Simulation summary

Formula, Symmetry, Case, Functional, V/N [Å3/atom], measured
AgCuB₂S₄, "I4̄, No. 82", ε_biax = -1.2% in the (100) plane, GGA-PBEsol, 15, -
Ga₃AsN₂, "P3m1, No. 156", -, r2SCAN meta-GGA, 15, -
3R-TaS2, R3m, -2% biaxial strain in the (0001) plane, r²SCAN+rVV10, 19, unstrained TaS2 (Fmm2): volume = 35.06 Å³/atom (diffraction)
ZrBi₂SrO₆, "R3̄, No. 148", -, DFT-LDA, 16, -
ZnCN2, R-3m, -, GGA-PBEsol, 10, "ZnCN2 (I-42d): volume = 13.16 Å³/atom (293 K, diffraction)"
YSr₃O, "Pm3̄m, No. 221", -, SevenNet-l3i5 (machine-learned potential), 32, -
Ga₂InCo₆Cr₃, "Immm, No. 71", -, r2SCAN meta-GGA, 12, -
Si₂SO₃, "C2, No. 5", -, WC, 16, -